* rutile HfO2 (P42/mnm): PBE0 ε(0) 24.1 [experiment: HfO2 (phase not stated): static permittivity = 25 (bulk value)]
* monoclinic Al3NbO20Ta2Ti4 (C2/m): Meep, on r2SCAN with the gap of HSE06 193 nm extinction ratio as a wire-grid polarizer 34.3 dB, wire-grid transmission for the passed polarisation at 193 nm 26 %
* tetragonal As4Ni2Sr (I4/mmm): r2SCAN magnetic moment 0.00 μB/atom
* trigonal Bi8Sm (P-3m1): r2SCAN+rVV10 enthalpy of formation -0.08 eV per atom
* cubic BCsO4Ti (F-43m): G0W0 with spin-orbit coupling calculated VBM–CBM gap 6.62 eV
* hexagonal Ga3NiTa5 (P63/mcm): r2SCAN (remark: the magnetic order is undecided) magnetic moment 0.00 μB/atom
* cubic Cu3O4Zn (P-43n): r2SCAN+U compression modulus 180 GPa
* TlCuS (P4/nmm): r2SCAN+rVV10 enthalpy of formation -0.34 eV per atom [experiment: formation enthalpy = -88.31 kJ/mol (298 K, EMF of cells with a Cu+ solid electrolyte)]
* (010) orthorhombic B5NbSc2 surface (Cmcm): r2SCAN electron work function 3.69 eV
* orthorhombic Ba4GaSb9Sr7 (Iba2): HSE06 calculated VBM–CBM gap 1.27 eV
* La2Lu6Ga (I4/mmm): r2SCAN density ρ 8.82 g/cm³, decomposition energy ΔE_d (compound minus competing phases) 83 meV/atom, crystal binding energy relative to isolated atoms 4.16 eV per atom, DOS at E_F 0.81 per eV per atom
* DySc2Ta3N6 (P63/mcm): r2SCAN enthalpy of formation -1.78 eV per atom
* tetragonal Bi2O7Ti2 (I-42d): HSE06, on the structure from r2SCAN+rVV10 optical dielectric constant ε_∞ calculated with HSE06 6.19
* cubic Ba2F24Ga4K2Mg7 (Fd-3m): r2SCAN, quasi-harmonic to first order r2SCAN-calculated average linear thermal expansivity at T = 300 K 21.3 ppm/K, thermodynamic Gruneisen parameter γ_th at T = 300 K from the r2SCAN meta-GGA 1.51, isochoric temperature derivative of pressure at 300 K from r2SCAN 4.05 MPa/K
* (001) tetragonal Be2P4SiSn surface (I-4): r2SCAN γ_surf 1.22 J/m2
* hexagonal Ga2In2MgO7 (P63mc): HSE06 calculated VBM–CBM gap 3.46 eV